First-principles data

With PBEsol, we obtain for WPt2Al4 (space group #166) an atomic volume of 15.5 Å^3/atom.
Calculations on Ca4AgGeN2 (space group #38) with PBEsol yield an atomic volume of 19.7 Å^3/atom.
With PBEsol, we obtain for Ru3Ge4 (space group #12) an atomic volume of 16.1 Å^3/atom.
Experimentally, NaAlSiO4 (P32) has a volume of 13.44 Å³/atom (300 K, diffraction). Calculations on NaAlSiO4 (space group #5) with SevenNet-l3i5 (machine-learned potential) yield an atomic volume of 13.8 Å^3/atom.